First-principles data

- AlGaN2 [P3m1], (11-20) surface, 4.8 Å film: DFT-PBE calculated band gap E<sub>g</sub> 1.52 eV
- MgGeBr6 [R3], sheet, 1 layer: DFT-HSE06 calculated band gap E<sub>g</sub> 2.62 eV
- copper(I) iodide (CuI) [P3m1, No. 156], 2D sheet, 4 ML: PBE+D3(BJ) calculated band gap E<sub>g</sub> 1.67 eV; vs measured: bulk CuI (F-43m): band gap 2.95 eV
- Cd<sub>2</sub>MgTe<sub>2</sub>S [Imm2, No. 44]: PBE0@PBE calculated band gap E<sub>g</sub> 2.40 eV
- B2PN [Cm]: HSE06@PBE calculated band gap E<sub>g</sub> 1.94 eV
- alpha-CsHF2 [I4/mcm], (100) surface, 15.3 Å film: DFT (LDA) calculated band gap E<sub>g</sub> 6.39 eV
- bismuth selenide (Bi<sub>2</sub>Se<sub>3</sub>), 2D sheet: DFT-PBE calculated band gap E<sub>g</sub> 0.92 eV
- Al<sub>2</sub>BN<sub>3</sub> [Amm2, No. 38]: HSE06@PBE calculated band gap E<sub>g</sub> 3.64 eV